Simulation summary

When Ag5Cu2Au (Pmm2) is calculated with r2SCAN, the lattice constant a is 2.914 Å, the lattice constant b is 5.827 Å, the lattice constant c is 7.497 Å, the density is 11.26 g/cm³ and the mean distance to the nearest neighbour is 2.724 Å.
When WS3 (Pbcn) (at 0.5 GPa) is calculated with rev-vdW-DF2, the lattice constant a is 8.255 Å, the lattice constant b is 11.12 Å, the lattice constant c is 8.257 Å, the density is 4.907 g/cm³, the mean distance to the nearest neighbour is 2.215 Å and the shortest distance from S to its first shell of neighbours is 2.123 Å.
Measurements on C5BCl2MnO5 (Fdd2) find a = 6.776, b = 23.778, c = 12.024 Å (173 K, diffraction, on the paper's own axes). When C5BCl2MnO5 (Fdd2) (at 2 GPa) is calculated with HSE06+D3, the lattice constant a is 6.424 Å, the lattice constant b is 22.88 Å, the lattice constant c is 11.60 Å, the density is 2.156 g/cm³, the mean distance to the nearest neighbour is 1.321 Å and the shortest distance from O to its first shell of neighbours is 1.140 Å.
When PdAg2F5 (C2/m) is calculated with PBEsol, the lattice constant a is 6.669 Å, the lattice constant b is 9.964 Å, the lattice constant c is 4.172 Å, the density is 6.139 g/cm³, the mean distance to the nearest neighbour is 2.073 Å and the β of the conventional cell is 125.5 °.
When Xe (Fm-3m) is measured, a = 6.24 Å (fcc). When Xe (fcc, Fm-3m) is measured, the density is 3560 kg/m³. When Xe (Fm-3m) (started as fcc) is calculated with HSE06+D3, the lattice constant a is 6.616 Å, the density is 3.012 g/cm³, the mean distance to the nearest neighbour is 4.678 Å and the shortest distance from Xe to another atom is 4.678 Å.
When unstrained Ni2Mo3O8 (P63mc) is measured, a = 5.747, c = 9.863 Å (15 K, neutron powder diffraction). When Ni2Mo3O8 (P6_3mc) (+2% uniaxial strain along [0001]) is calculated with r2SCAN (remark: doubtful: a label or description may not fit the structure that was computed), the lattice constant a is 5.729 Å, the lattice constant c is 10.32 Å, the density is 6.037 g/cm³, the mean distance to the nearest neighbour is 1.958 Å, the shortest distance from Mo to its first shell of neighbours is 2.000 Å and the longest distance from Mo to its first shell of neighbours is 2.069 Å.
When KU2Te6 (Immm) (+0.75% uniaxial strain along [001]) is calculated with PBEsol, the lattice constant a is 4.146 Å, the lattice constant b is 6.044 Å, the lattice constant c is 23.34 Å, the density is 7.273 g/cm³, the mean distance to the nearest neighbour is 3.097 Å and the shortest distance from K to its first shell of neighbours is 3.584 Å.
We ran HSE06 on SrLa2SnO6 (R3) and found that its lattice constant a is 5.987 Å, its lattice constant c is 15.25 Å, its density is 6.106 g/cm³, its mean distance to the nearest neighbour is 2.180 Å, its shortest distance from La to its first shell of neighbours is 2.332 Å and its longest distance from La to its first shell of neighbours is 2.601 Å.